First-principles data

- SrZnB2O5 (C2), neutral Zn interstitial, 27-atom cell: DD-RSH-CAM calculated largest eigenvalue gap in the neighborhood of the Fermi level 5.401 eV, calculated energy of the lowest unoccupied state relative to the highest occupied state 5.401 eV
- Mg2C (Fm-3m), Se substituting for Mg, 6.25% Se: DD-r2SCANH calculated largest eigenvalue gap in the neighborhood of the Fermi level 1.077 eV, calculated energy of the lowest unoccupied state relative to the highest occupied state 1.077 eV
- ilmenite-type VCuO₃ (R-3), Y substituting for vanadium, 1 in 8: HSE06 hybrid DFT (remark: doubtful) calculated largest eigenvalue gap in the neighborhood of the Fermi level 0.410 eV
- ScO (R-3m), Ta substituting for Sc (6-fold site), 3.85% Ta: r2SCAN0+SOC calculated largest eigenvalue gap in the neighborhood of the Fermi level 0.787 eV, calculated energy of the lowest unoccupied state relative to the highest occupied state 0.787 eV
- Ga₃In₃P₄As₂ (Pmm2), neutral O interstitial, 24-atom cell: GW (G0W0@r2SCAN) calculated largest eigenvalue gap in the neighborhood of the Fermi level 1.423 eV, calculated energy of the lowest unoccupied state relative to the highest occupied state 1.423 eV
- InIrZrMg (F-43m), Al substituting for In, 1 in 8: HSE06 hybrid DFT calculated largest eigenvalue gap in the neighborhood of the Fermi level 1.081 eV, calculated energy of the lowest unoccupied state relative to the highest occupied state 1.081 eV
- M'-YTaO4 (P2/c), N substituting for O (3-fold site), 12.5% N: r2SCAN meta-GGA calculated largest eigenvalue gap in the neighborhood of the Fermi level 2.200 eV, calculated energy of the lowest unoccupied state relative to the highest occupied state 1.244 eV [expt.: undoped YTaO4 (P2/c): band gap 5.1 eV (powder, absorption edge and luminescence excitation)]
- Hg₂CrCs₂Br₄ (I4/mmm), Al substituting for Hg, 1 in 8: HSE06 hybrid DFT (remark: doubtful) calculated largest eigenvalue gap in the neighborhood of the Fermi level 0.487 eV, calculated energy of the lowest unoccupied state relative to the highest occupied state 0.487 eV
- LaSrAsSe (R3m), Br substituting for Se, 1 in 7: GGA-PBEsol calculated largest eigenvalue gap in the neighborhood of the Fermi level 0.734 eV, calculated energy of the lowest unoccupied state relative to the highest occupied state 0.000 eV
- Ca₂KRbSb₂ (P4mm), neutral Rb vacancy defect, 24-atom cell: HSE06 hybrid DFT calculated largest eigenvalue gap in the neighborhood of the Fermi level 1.726 eV, calculated energy of the lowest unoccupied state relative to the highest occupied state 0.073 eV, net μ_spin per cell 1 μB, largest single-site spin moment (m_max) 0.357 μB
- WMo3Se7Te (Pm): DFT-LDA calculated largest eigenvalue gap in the neighborhood of the Fermi level 0.749 eV, calculated energy of the lowest unoccupied state relative to the highest occupied state 0.749 eV
- Ga4Al4TeSe7 (P3m1), neutral Se vacancy (site 7 of 7), 48-atom cell: B3LYP calculated largest eigenvalue gap in the neighborhood of the Fermi level 1.242 eV, calculated energy of the lowest unoccupied state relative to the highest occupied state 1.242 eV
- InGa2Al3P6 (P1): DD-RSH-CAM calculated largest eigenvalue gap in the neighborhood of the Fermi level 2.510 eV, calculated energy of the lowest unoccupied state relative to the highest occupied state 2.510 eV
- ordered AlAs₀.₈₇₅Sb₀.₁₂₅ (Cm), neutral O interstitial, 48-atom cell: HSE06 hybrid DFT calculated largest eigenvalue gap in the neighborhood of the Fermi level 1.676 eV, calculated energy of the lowest unoccupied state relative to the highest occupied state 1.676 eV
- Ge (P43212), Te substituting for Ge (site 2 of 2), 2.08% Te: r2SCAN meta-GGA calculated largest eigenvalue gap in the neighborhood of the Fermi level 0.358 eV, calculated energy of the lowest unoccupied state relative to the highest occupied state 0.000 eV
- stannite-type SnZnAg₂S₄, Ca substituting for Ag, 1 in 8: HSE06 hybrid DFT calculated largest eigenvalue gap in the neighborhood of the Fermi level 1.164 eV, calculated energy of the lowest unoccupied state relative to the highest occupied state 0.000 eV